Calculations on In4Ga2N3As3 [P3m1] (+2.25% biaxial strain in the (0001) plane) with PBEsol yield a N(E) within ~0.4 eV of E_F of 0.142 states/eV per atom, a strain energy E_s of 8.420 meV atom⁻¹ and a mean in-plane stress σ_∥ (positive = tensile) of 3.071 GPa. With PBE0-1/3, we obtain for MgCd₂HgS₄ [No. 121] (ε = +1.6% along [100], all other strain components zero) a calculated energy gap of 3.33 eV. Calculations on Ti₂MoGe₆ [No. 21] ((001) in-plane biaxial strain of -1%) with SevenNet-l3i5 (machine-learned potential) yield an atomic volume of 15.8 Å³/atom. Calculations on Hf₂VRu [No. 123] (lattice parameters set to Hf₂TaRu values) with r²SCAN yield an average nearest-neighbor distance ⟨d_NN⟩ of 2.857 Å and an average distance from the V site to its 14 nearest neighbors of 3.111 Å. With optPBE-vdW, we obtain for HfZrSeTe₅ [No. 6] a formation enthalpy of -0.72 eV atom⁻¹. With PBEsol, we obtain for LaCrH₆ [No. 166] a bulk elastic modulus of 58 GPa. Calculations on Cu₂Ag [No. 12] with TM (remark: doubtful: it includes the strain energy of another functional's geometry) yield a formation enthalpy of 0.08 eV atom⁻¹. Experimentally, unstrained WSi2 (I4/mmm) has a volume of 13.48 Å³/atom (diffraction). With PBEsol, we obtain for WSi₂ [No. 62] ((001) in-plane biaxial strain of +0.8%) an atomic volume of 14.2 Å³/atom. Calculations on FePd₃Ni₄ [No. 139] with v2-sregTM yield a net magnetic moment μ of 0.84 μB/atom. Calculations on LiO₃ [No. 44] with MS2 yield a calculated energy gap of 0.00 eV. With PET-OMat-S (machine-learned potential), we obtain for LiSeAsTe [No. 8] (remark: without LO-TO splitting) a highest phonon wavenumber at q = 0 (without LO–TO splitting) of 295 1/cm. Calculations on Ti₂TlN [No. 160] with PBEsol yield a N(E) within ~0.2 eV of E_F of 0.556 states/eV per atom and an average electron speed at the Fermi level of 2.618 10⁵ m/s. In the lab, BaSnO3 (Pm-3m) at ambient pressure shows a Debye temperature of 522 K (polycrystal, 95% dense, from elastic constants, ultrasonic pulse-echo sound speeds). In the lab, BaSnO3 (cubic, Pm-3m) at ambient pressure shows a longitudinal speed of sound of 6373 m/s (ceramic, ultrasonic pulse-echo) and a transverse speed of sound of 3814 m/s, or 3.814 km/s (ceramic, about 95% dense, ultrasonic pulse-echo). With PBEsol, we obtain for perovskite BaSnO₃ (at a pressure of 2 GPa) an aggregate compressional wave velocity V_P of 6.365 km s⁻¹, a polycrystalline shear wave velocity of 3.722 km s⁻¹ and an elastic Debye temperature θ_D of 510.8 K. When In2Te3 (F-43m) is measured, the volume is 35.18 Å³/atom (diffraction). With r²SCAN+D3(BJ), we obtain for Bi2Te3-type In₂Te₃ [No. 166] an atomic volume of 30.8 Å³/atom. Calculations on CSe₂ [No. 164] with vdW-DF-C09 (remark: doubtful: it includes the strain energy of another functional's geometry) yield a formation enthalpy of 1.32 eV atom⁻¹. Calculations on V₁₀Cr [No. 12] with r²SCAN+rVV10 yield a N(E) within ~0.4 eV of E_F of 1.465 states/eV per atom. With AM05, we obtain for Na₂In₂S₃Te [No. 5] an atomic volume of 29.4 Å³/atom. With r²SCAN, we obtain for LiFeCrF₆ [No. 15] a highest spin magnetic moment among all atomic sites of 3.750 μ_B. Calculations on PtPd₃Ge₂Si₂ [No. 99] with PET-OMat-S (machine-learned potential) yield a bulk elastic modulus of 136 GPa. With r²SCAN, we obtain for Co₅Pb [No. 65] (NSP calculation) an atomic volume of 12.0 Å³/atom. With PBEsol, we obtain for Nb2CoCuAl4 [R-3m] a N(E) within ~0.2 eV of E_F of 0.774 states/eV per atom. With rev-vdW-DF2, we obtain for Mo₄ZrS₁₀ [No. 164] an atomic volume of 18.2 Å³/atom. With SCAN, we obtain for Cd2PbSe2Te [P3m1] a calculated E_g (direct) of 1.113 eV. Calculations on VSnPtSe₆ [No. 8] (antiferromagnetic order between adjacent (110) planes) with r²SCAN+D3(BJ) yield a net magnetic moment μ of 0.00 μB/atom. With PBEsol, we obtain for K₆O₂ClBr [No. 65] an atomic volume of 27.0 Å³/atom. With N12, we obtain for CoPtGe₈ [No. 21] a N(E) within ~0.2 eV of E_F of 0.392 states/eV per atom. Calculations on PtNi₇ [No. 65] ((001) in-plane biaxial strain of +2.4%) with MEAM (force field) yield a strain energy E_s of 9.667 meV atom⁻¹ and a mean in-plane stress σ_∥ (positive = tensile) of 5.709 GPa. With MACE-MPA-0 (machine-learned potential), we obtain for Sc₃AlO [No. 221] an aggregate compressional wave velocity V_P of 7.095 km s⁻¹, a polycrystalline shear wave velocity of 4.269 km s⁻¹ and an elastic Debye temperature θ_D of 546.8 K. Calculations on Ba₃Cu₆SiGe₂ [No. 12] ((001) biaxial strain, ε_∥ = +2.25%, ε_⊥ = 0) with r²SCAN yield an average nearest-neighbor distance ⟨d_NN⟩ of 2.650 Å, a minimum distance from Ba to its nearest neighbors of 3.144 Å and a largest Ba–ligand distance in the first coordination shell of 3.769 Å. Calculations on Fe₅Co₂Ni [No. 139] ((001) in-plane biaxial strain of -2%) with PET-OMat-S (machine-learned potential) yield a strain energy E_s of 4.260 meV atom⁻¹ and a mean in-plane stress σ_∥ (positive = tensile) of -2.853 GPa. Calculations on Pb₇Se₃Te₄ [No. 166] (-1.6% axial strain in the [0001] direction) with HSE06 yield a calculated energy gap of 0.93 eV. Calculations on NpOSe [No. 129] (ε = +2.4% along [100], all other strain components zero) with PBEsol+SOC yield a net magnetic moment μ of 0.89 μB/atom.